DFT results

We ran r2SCANh on neutral Ir on the Sc site in orthorhombic BiIrSc$_{2}$O$_{8}$ (Cmmm, #65) (calculated in a cell of 24 atoms) (remark: not the ground state; doubtful: the moment doesn't fit the electron count, so bands are partly filled on this k-mesh) and found that its calculated max. energy gap near E$_{F}$ is 0.352 eV, its calculated ε(lowest unoccupied) − ε(highest occupied) is 0.000 eV, its total spin magnetic moment of the cell is 1.5 Bohr magnetons and its maximum site-projected spin moment is 1.059 Bohr magnetons.
We ran HSE06 on a neutral S interstitial in Cd4ZnSSe4 (R3m) (30-atom cell) and found that its calculated max. energy gap near E$_{F}$ is 1.418 eV and its calculated ε(lowest unoccupied) − ε(highest occupied) is 1.418 eV.
We ran PBEsol on Ru substituting for Sn in Ruddlesden-Popper Ba2SnO4 (I4/mmm) (1 in 5) (remark: doubtful) and found that its calculated max. energy gap near E$_{F}$ is 1.055 eV.
When trigonal RhLi$_{2}$O$_{2}$F (P$\bar{3}$m1, #164) is calculated with r2SCAN+rVV10, the calculated max. energy gap near E$_{F}$ is 2.159 eV and the calculated ε(lowest unoccupied) − ε(highest occupied) is 2.159 eV.
We ran DD-RSH-CAM on a neutral missing Se atom in monoclinic TeSe$_{2}$ (C2, #5) (calculated in a cell of 24 atoms) and found that its calculated max. energy gap near E$_{F}$ is 0.824 eV and its calculated ε(lowest unoccupied) − ε(highest occupied) is 0.824 eV.
We ran r2SCAN+D3(BJ) on triclinic ZrSe$_{2}$Br$_{2}$ (P$\bar{1}$, #2) and found that its calculated max. energy gap near E$_{F}$ is 1.485 eV and its calculated ε(lowest unoccupied) − ε(highest occupied) is 1.485 eV.
We ran TASK on rhombohedral ordered Cd$_{0.75}$Zn$_{0.25}$Se$_{0.75}$Te$_{0.25}$ (R3m, #160) and found that its calculated max. energy gap near E$_{F}$ is 1.925 eV and its calculated ε(lowest unoccupied) − ε(highest occupied) is 1.925 eV.
We ran rev-vdW-DF2 on a neutral Cd vacancy (site 4 of 6) in Cd3SeTe2 (Cm) (36-atom cell) and found that its calculated max. energy gap near E$_{F}$ is 0.533 eV and its calculated ε(lowest unoccupied) − ε(highest occupied) is 0.000 eV.
In the lab, AlAgS2 (I-42d) shows a band gap of 3.19 eV (the energy of the direct band-edge exciton, at 300 K, by thermoreflectance spectroscopy, on a single crystal). When a Li atom occupying an Al lattice site in chalcopyrite AlAgS$_{2}$ (sublattice concentration 1/10) is calculated with HSE06 (remark: doubtful: a missing or small moment may come from starting with too little spin, or none), the calculated max. energy gap near E$_{F}$ is 2.931 eV and the calculated ε(lowest unoccupied) − ε(highest occupied) is 0.000 eV.
We ran HSE06 on a neutral missing O atom (site 2 of 4) in orthorhombic Zn$_{6}$MgO$_{7}$ (Imm2, #44) (calculated in a cell of 28 atoms) and found that its calculated max. energy gap near E$_{F}$ is 2.066 eV and its calculated ε(lowest unoccupied) − ε(highest occupied) is 2.066 eV.
We ran LDA on a La atom occupying a Ca lattice site in cubic RuCa$_{2}$H$_{6}$ (Fm$\bar{3}$m, #225) (sublattice concentration 1/8) and found that its calculated max. energy gap near E$_{F}$ is 2.215 eV and its calculated ε(lowest unoccupied) − ε(highest occupied) is 0.000 eV.
We ran mTASK on monoclinic BiAcK$_{2}$Se$_{4}$ (P2/m, #10) and found that its calculated max. energy gap near E$_{F}$ is 2.855 eV and its calculated ε(lowest unoccupied) − ε(highest occupied) is 2.855 eV.